Computed values

* CrAuBa4O6 [Cmcm, orthorhombic]: DFT-r2SCAN largest single-site spin moment (m_max) 2.730 Bohr magnetons
* HgMnS2 [Cm], -2.4% biaxial strain in the (001) plane, other dimensions held: DFT-PBE largest single-site spin moment (m_max) 4.083 Bohr magnetons, energy relative to the unstrained structure 10.40 meV atom⁻¹, ⟨σ∥⟩ (tension positive) -2.870 GPa
* VRbCl3 [P63/mmc, hexagonal]: DFT (LDA) largest single-site spin moment (m_max) 2.049 Bohr magnetons [experiment: ordered moment = 2.31 μB (for V, neutron diffraction)]
* La2CoSiO6 [P4/mmm]: vdW-DF (remark: doubtful) largest single-site spin moment (m_max) 1.320 Bohr magnetons
* PbCo6Gd12 [Im-3, cubic]: PBE+U largest single-site spin moment (m_max) 7.000 Bohr magnetons
* V2La3B3C3 [P63/m, hexagonal]: DFT-PBE largest single-site spin moment (m_max) 0.530 Bohr magnetons
* TaFeCuO4 [P4322, tetragonal]: PBE+U largest single-site spin moment (m_max) 3.740 Bohr magnetons
* SnAl5Gd2Ba3 [P-6m2, hexagonal]: PBE+U largest single-site spin moment (m_max) 7.070 Bohr magnetons
* CoSrSeO2 [P4/mmm, tetragonal], lattice parameters set to SrCoSO2 values: DFT-PBE largest single-site spin moment (m_max) 1.841 Bohr magnetons
* Fe2NaO3 [P-3m1, trigonal], under uniaxial strain of +1.5% in the [1-100] direction, other dimensions fixed: DFT-PBE (remark: not the ground state) largest single-site spin moment (m_max) 3.643 Bohr magnetons, energy relative to the unstrained structure 1.658 meV atom⁻¹, σ_uniaxial (tensile > 0) 3.224 GPa
* CrAg2O2F [C2/m, monoclinic]: DFT-r2SCAN largest single-site spin moment (m_max) 2.920 Bohr magnetons
* FeMnCl4, two-dimensional structure: PBEsol+U largest single-site spin moment (m_max) 4.599 Bohr magnetons
* VTiS4, two-dimensional structure: DFT-PBE (remark: doubtful) largest single-site spin moment (m_max) 0.229 Bohr magnetons
* MnPO3 [C2/m, monoclinic]: DFT-PBE largest single-site spin moment (m_max) 4.852 Bohr magnetons
* GaCo2MnC [P4/mmm, tetragonal]: DFT-PBE largest single-site spin moment (m_max) 1.530 Bohr magnetons
* Hg2MnTe3 [Cm, monoclinic]: DFT-PBE largest single-site spin moment (m_max) 4.703 Bohr magnetons
* InCo4Fe2Sb [R-3m, rhombohedral], under +4.5% shear between [11-20] and [1-100]: DFT-PBE largest single-site spin moment (m_max) 2.926 Bohr magnetons, energy relative to the unstrained structure 5.609 meV atom⁻¹, shear stress 2.923 GPa
* Cr2GaCuSe6 [R3, rhombohedral]: HSEsol largest single-site spin moment (m_max) 3.076 Bohr magnetons
* VLi6KO6 [R-3m, rhombohedral]: DFT-r2SCAN largest single-site spin moment (m_max) 0.000 Bohr magnetons
* HgMoCs2F6 [Fm-3m, cubic]: DFT (LDA) largest single-site spin moment (m_max) 1.850 Bohr magnetons
* spinel cobaltosic oxide: WC largest single-site spin moment (m_max) 2.077 Bohr magnetons [experiment: ordered moment = 3.26 μB (spinel, for Co, 4.2 K, Co2+ on tetrahedral A sites)]
* VBr2 [P-3m1]: DFT-PBEsol (remark: not the ground state) largest single-site spin moment (m_max) 2.509 Bohr magnetons
* CoNiF6 [P42nm]: DFT-r2SCAN largest single-site spin moment (m_max) 1.790 Bohr magnetons
* PtMn3F8 [P-42m, tetragonal]: DFT-PBEsol largest single-site spin moment (m_max) 4.396 Bohr magnetons